We ran PET-OMat (a learned potential that was trained on PBE), at its own relaxed structure and not DFT's on zinc-blende indium monoantimonide (F$\bar{4}$3m) and found that its cell volume per atom is 36 Å3/atom. When it is measured, the volume is 33.85 Å³/atom (diffraction). We ran PBE+U on Ba$_2$V$_4$Te$_3$O$_{18}$ (C2/c) and found that its cell volume per atom is 16 Å3/atom. When it is measured, the volume is 15.09 Å³/atom (293 K, diffraction). We ran RPBE on Cs2ZnSn3Se8 (P212121) (remark: it relaxed far from the starting structure) and found that its cell volume per atom is 42 Å3/atom. As measured, it has a volume of 32.44 Å³/atom (293 K, diffraction). When thallium arsenic selenide (R3m) is calculated with vdW-DF2, the cell volume per atom is 35 Å3/atom. Experiment gives Tl3AsSe3 (R3m) a volume of 28.50 Å³/atom (diffraction).